DFT results

GGA-PBEsol run on SnPbGe2 [Pmc2_1], +0.8% biaxial strain in the (001) plane (remark: without LO-TO splitting) finished: highest optical phonon frequency at Γ = 216 1/cm
HSEsol run on Ru7Pd [Im-3m], on the lattice of Fe7Pd (remark: without LO-TO splitting) finished: highest optical phonon frequency at Γ = 318 1/cm
GGA-PBEsol run on SrCaNI [P-6m2] (remark: without LO-TO splitting) finished: highest optical phonon frequency at Γ = 438 1/cm
HSE06+D3 run on solid hydrogen peroxide (HO) [P4_12_12], at 8 GPa (remark: without LO-TO splitting) finished: highest optical phonon frequency at Γ = 3304 1/cm
LDA run on P2Se [P21/m], -1.5% biaxial strain in the (001) plane (remark: without LO-TO splitting) finished: highest optical phonon frequency at Γ = 462 1/cm
PET-OMat-S (machine-learned potential) run on ZnSe [R3m], +2% biaxial strain in the (0001) plane, other dimensions held (remark: without LO-TO splitting) finished: highest optical phonon frequency at Γ = 216 1/cm [expt.: unstrained ZnSe (zinc blende, F-43m): highest zone-centre phonon 205 cm⁻¹ (powder, 300 K, Raman scattering)]
GGA-PBEsol run on FeAsF6 [R-3] (remark: not the ground state; without LO-TO splitting) finished: highest optical phonon frequency at Γ = 538 1/cm
SevenNet-0 (machine-learned potential) run on CoNi2AgAl4 [P4/mmm] (remark: without LO-TO splitting) finished: highest optical phonon frequency at Γ = 326 1/cm
r²SCAN run on AgCuTlInS4 [I-4], on the lattice of AgCuTlInSe4 (remark: without LO-TO splitting) finished: highest optical phonon frequency at Γ = 256 1/cm
r²SCAN run on KSc2NbO6 [C2/m], on the lattice of KY2NbO6 (remark: without LO-TO splitting) finished: highest optical phonon frequency at Γ = 767 1/cm
r²SCAN+D3(BJ) run on CaMgVI6 [P312], +2% biaxial strain in the (0001) plane, other dimensions held (remark: without LO-TO splitting) finished: highest optical phonon frequency at Γ = 218 1/cm
r²SCAN+D3(BJ) run on NaMg2AlS4 [I-42m], +2.4% biaxial strain in the (100) plane, other dimensions held (remark: without LO-TO splitting) finished: highest optical phonon frequency at Γ = 429 1/cm
GGA-PBEsol run on Sc2Se3 (scandium(III) selenide) [C2/m] (remark: without LO-TO splitting) finished: highest optical phonon frequency at Γ = 300 1/cm
rVV10 run on In5GaSe3S3 [P3m1] (remark: without LO-TO splitting) finished: highest optical phonon frequency at Γ = 267 1/cm
PET-MAD-S 1.6 (machine-learned potential) run on BaPdLi2 [R-3m], on the lattice of BaPdAg2 (remark: without LO-TO splitting) finished: highest optical phonon frequency at Γ = 347 1/cm
r²SCAN run on ZrAuAl [P63/mmc], +3% uniaxial strain along [11-20], other dimensions held (remark: without LO-TO splitting) finished: highest optical phonon frequency at Γ = 316 1/cm